Within DFT-LDA, cubic CuNiP in F-43m is found to have a volume of 12 Å^3/atom.
Within DFT (r2SCAN), monoclinic Al₅GaInP₄Sb₃ in Cm is found to have a volume of 25 Å^3/atom.
Within hybrid DFT (HSE06), tetragonal CuIn₄Ni in P4/mmm is found to have a volume of 20 Å^3/atom.
Within r2SCAN+D3(BJ)-ATM, stannite-type copper zinc tin sulfide is found to have a volume of 20 Å^3/atom. Measurements on Cu2ZnSnS4 (I-4) find a volume of 20.02 Å³/atom (293 K, diffraction).
tetragonal AuIrZnZr in I-4m2 was studied in DFT (PBEsol), where its volume equals 16 Å^3/atom.
tetragonal platinum monoboride (PtB) in P4/nmm was studied in DFT (r2SCAN), where its volume equals 12 Å^3/atom. Experimentally, PtB (P63/mmc) has a volume of 9.91 Å³/atom (diffraction).
scheelite-type BaWO4 in I41/a was studied in AM05, where its volume equals 17 Å^3/atom.
Within DFT (r2SCAN), Au8SF6 in R-3 is found to have a volume of 16 Å^3/atom.
Ba2SrIn3Sn3H3 in R3 was studied in hybrid DFT (HSE06), where its volume equals 26 Å^3/atom.
Within DFT (PBEsol), cubic V₃W₅ in Im-3m is found to have a volume of 15 Å^3/atom.
trigonal Cd₂Pt₃ in P-3m1 was studied in DFT-LDA, where its volume equals 16 Å^3/atom.
orthorhombic Al₂IrPt in Pmmm was studied in DFT-LDA, where its volume equals 14 Å^3/atom.